Calculated properties

When rhombohedral PbGe$_2$I$_6$ [R$\bar{3}$] (carriers: holes) is calculated with HSE06 with spin-orbit coupling where it matters, averaged at 300 K, over all directions, the avg. m$_h$* at the HSE06 level is 1.20 mₑ.
We ran perturbation theory (r2SCAN) on orthorhombic ZnGaSbTe [Pmc2$_1$] (temperature: 600, bands: hse06, carriers: electrons, doping: 19) and found that its high-frequency dielectric constant ε$_∞$ used in the AMSET calculation is 11.2.
When CsKLiBiO3 [P21/m] is calculated with DFT-r2SCAN, the total magnetic moment per atom is 0.0 μB/atom.
We ran DFT-r2SCAN on the (131) surface of TaW [Cmmm] and found that its surface energy per unit area is 3.1 J/m^2.
We ran DFT-r2SCAN on Ti3NbB3O13 [R3] and found that its ion-clamped dielectric constant (r²SCAN) is 4.74.
We ran DFT-r2SCAN on Al4GeSiAs4 [R3m] (temperature: 300) and found that its phonon thermal conductivity along the c axis at room temperature from r2SCAN Boltzmann transport calculations is 60.03 W/mK.
We ran DFT-r2SCAN on the (110) surface of NbGaSi [Fdd2] and found that its electron work function is 4.4 eV.
When trigonal Ca$_3$Sb$_2$ [P$\bar{3}$m1] is calculated with DFT-HSE06, the calculated energy gap is 1.4 eV.
We ran DFT-r2SCAN on hexagonal Mg$_3$SiB$_4$ [P$\bar{6}$m2] and found that its crystal density is 2.59 g/cm^3, its energy above the convex hull of competing phases is 93 meV per atom, its E$_{coh}$ per atom is 4.41 eV per atom and its electronic density of states at the Fermi level N(E$_F$) is 0.24 per eV per atom.
As measured, B2O3 (amorphous) has a bulk modulus of 13 GPa (adiabatic). We ran DFT-r2SCAN on B2O3 [Cmcm] and found that its bulk elastic modulus is 51 GPa.
We ran DFT-r2SCAN on Ti4Ag9C3 [R-3m] and found that its electron-phonon resistivity at 300 K is 9 uOhm cm.
When Hf3OS5 [P21/m] is calculated with r2SCAN+rVV10, without spin-orbit coupling, over all directions, the average electron effective mass is 0.81 mₑ.
When the (105) surface of Ta2W3Ge2Si8 [I4/mmm] is calculated with r2SCAN+rVV10, the surface energy per unit area is 2.4 J/m^2.
When tetragonal CsBa$_2$Pd$_2$Si$_{15}$ [I$\bar{4}$] is calculated with Meep, on r2SCAN, the WGP extinction ratio at 365 nm is 47.6 dB and the transmittance of the wire-grid polariser at a wavelength of 365 nm is 61 %.
In experiments on LiCaAlF6 (P-31c), the thermal conductivity is 5.5 W/(m K) (single crystal). We ran Boltzmann equation in r2SCAN on LiCaAlF6 [P-31c] (temperature: 300) and found that its average lattice thermal conductivity at room temperature (r2SCAN) is 4.6 W/mK, its 300 K lattice thermal conductivity (LTC) in the lowest-κ direction from r2SCAN Boltzmann transport calculations is 4.53 W/mK, its κ$_L$ anisotropy (max/min) at room temperature from the r²SCAN phonon BTE is 1.08, its mean relative phonon linewidth at room temperature (BTE, r2SCAN) is 3.70 % and its fractional contribution of intermode tunnelling to κ$_{ph}$ at room temperature from the phonon Boltzmann equation in r2SCAN is 14.00 %.
When cubic Pr$_3$Tm [Pm$\bar{3}$m] is calculated with r2SCAN, quasi-harmonic to first order, the mean linear thermal expansion coefficient at room temperature from r2SCAN is 8.4 ppm/K, the mean linear CTE (300–1000 K, r2SCAN) is 9.0 ppm/K, the average Grüneisen parameter at room temperature (r2SCAN) is 0.69 and the r2SCAN thermal pressure coefficient at room temperature is 0.84 MPa/K.
Experiment gives Dy2MgSi2 (P4/mbm) a volume of 21.36 Å³/atom (diffraction). We ran DFT-r2SCAN on Dy2MgSi2 [P4/mbm] and found that its mean atomic volume is 22 A^3/atom.
When tetragonal BaLaNbVO$_6$ [P$\bar{4}$2$_1$m] is calculated with r2SCAN, from the optical spectrum, the Drude plasma frequency is 2.06 eV.
When the (10-11) surface of Sc3CoRu3In [R-3m] is calculated with DFT-r2SCAN, the surface energy per unit area is 1.9 J/m^2.
When orthorhombic Hg$_2$BeTe$_3$ [Cmc2$_1$] is calculated with HSE06+D3, the calculated minimum vertical gap between the valence and conduction bands is 1.38 eV, the crystal density is 7.68 g/cm^3 and the energy above the convex hull of competing phases is 11 meV per atom.
When NaPTeO5 [P-1] is calculated with the Bethe-Salpeter equation (on r2SCAN's bands, from G0W0's gap), the calculated optical gap (first bright exciton, based on the G₀W₀ band gap) is 5.40 eV.
When orthorhombic TaRu$_2$ [Pnma] is calculated with DFT-r2SCAN, the total magnetic moment per atom is 0.0 μB/atom.
We ran DFT-r2SCAN on orthorhombic CaMgZn$_2$O$_4$ [Cmc2$_1$] and found that its crystal density is 4.13 g/cm^3, its energy above the convex hull of competing phases is 91 meV per atom and its E$_{coh}$ per atom is 4.54 eV per atom.
We ran DFT-r2SCAN on LaSb3Te7Se2 [R3m] and found that its shear elastic modulus is 13 GPa and its modulus of elasticity in tension is 33 GPa.